Calculated properties

Compound, Space group, Method, Average volume per atom [Å^3/atom], expt.
LiLuF4, I4_1/a, HSE06, 11.6, -
Tl3AsO4, P63, HSE06, 23.8, -
Hf2ZrAs, Cmcm, r2SCAN, 20.4, -
K2SO3, P-3m1, r2SCAN, 17.7, -
Ca3SnTe4, R-3m, r²SCAN+rVV10, 32.2, -
MnWN2, Pbcm, r2SCAN, 10.2, -
ScSCl, Pmmn, optB86b-vdW, 22.9, -
Cs3Co(NO2)6, Fm-3, r²SCAN+rVV10, 15.3, -
Hf2ZrNi4Si4, Immm, PBEsol, 13.8, -
Ni2Ge3O8, C2/m, r2SCAN, 10.2, -
As2Se3, C2/m, r²SCAN+rVV10, 24.2, volume = 23.13 Å³/atom (diffraction)
Sc5CN4, I4/m, r2SCAN, 11.7, -
Ti5CO2N2, R-3m, r2SCAN, 9.8, -
In2V2O7, C2/m, r²SCANh, 13.2, -
DyCu4Hg, F-43m, r2SCAN, 15.1, -
MoIr2, Pnma, r2SCAN, 14.5, -